Compound & Space group & Functional & Result & lab value \\
\hline
SiPN$_{3}$ & Pmn2$_{1}$, no. 31 & r2SCAN & computed E$_{g}$^dir 4.58 eV & - \\
CuTaO$_{3}$ & C2/m, no. 12 & HSE06 & computed E$_{g}$^dir 2.93 eV; computed E$_{g}$^SOC 2.85 eV & CuTaO3 (R-3c): band gap = 2.23 eV (powder, diffuse reflectance) \\
NbICl$_{3}$ & Immm, no. 71 & HSE06 & computed E$_{g}$^dir 2.03 eV & - \\
Cu$_{2}$CdGeTe$_{3}$S & Cm, no. 8 & HSE06 & computed E$_{g}$^dir 0.82 eV & - \\